According to r²SCAN, Bi4Ru6O19 (P1) has a volume of 12 Å3/atom.
Experimentally, WOF4 (C2/m) has a volume of 14.86 Å³/atom (diffraction). According to r²SCAN+rVV10, WOF4 (I4) has a volume of 13 Å3/atom.
At the r²SCAN level, Sr2AlO4 (I4/mmm) shows a volume of 13 Å3/atom.
At the r²SCAN level, TiW7 (Im-3m) shows a volume of 16 Å3/atom.
According to r²SCAN+U, K2MnF4 (I4/mmm) has a volume of 16 Å3/atom.
According to r²SCAN+rVV10, Sr2CaP2 (Cmc21) has a volume of 30 Å3/atom.
At the r²SCAN level, Gd2B3C2 (Cmmm) shows a volume of 12 Å3/atom.
Measurements on PtIn2 (Fm-3m) find a volume of 21.48 Å³/atom (diffraction). At the r²SCAN level, PtIn2 (Fm-3m) shows a volume of 22 Å3/atom.
At the r²SCAN level, Cs2NaAuF6 (I4/mmm) shows a volume of 18 Å3/atom.
At the r²SCAN+rVV10 level, BaSrAuN (Cmcm) shows a volume of 25 Å3/atom.
According to r²SCAN+rVV10, Sn3WO6 (C2/c) has a volume of 16 Å3/atom.
As measured, KBe2(BO3)F2 (R32) has a volume of 11.78 Å³/atom (diffraction). According to r²SCAN, KBe2(BO3)F2 (R32) has a volume of 12 Å3/atom.